First-principles data

Within DFT (PBEsol), TiAuZn2 [P4/mmm, #123] is found to have a volume of 15 A^3/atom.

Within r²SCAN+D3(BJ), C6H6S6 [P21/c, #14] (under uniaxial strain of +0.8% in the [010] direction) is found to have a volume of 13 A^3/atom. When unstrained C6H6S6 (P21/c) is measured, the volume is 13.81 Å³/atom (293 K, diffraction).